{"formula": "zinc-blende GaAs", "sg": "F-43m", "case": "on the r2SCAN structure", "xc": "AFQMC", "remark": "in a supercell of 8 atoms, carried to the infinite crystal by the RPA", "atomic volume [Å³/atom]": 22.5, "expt.": "volume 22.59 Å³/atom (diffraction)"}
{"formula": "Sn4As3", "sg": "R-3m, no. 166", "xc": "BEEF-vdW", "atomic volume [Å³/atom]": 27.3, "expt.": "volume 24.76 Å³/atom (diffraction)"}
{"formula": "Na2Zn3(SeO3)4", "sg": "C2/c, no. 15", "xc": "revPBE", "atomic volume [Å³/atom]": 16.5, "expt.": "volume 14.16 Å³/atom (293 K, diffraction)"}
{"formula": "LaAu", "sg": "Pnma, no. 62", "xc": "PET-MAD (a learned potential that was trained on r2SCAN), at its own relaxed structure and not DFT's", "atomic volume [Å³/atom]": 27.5}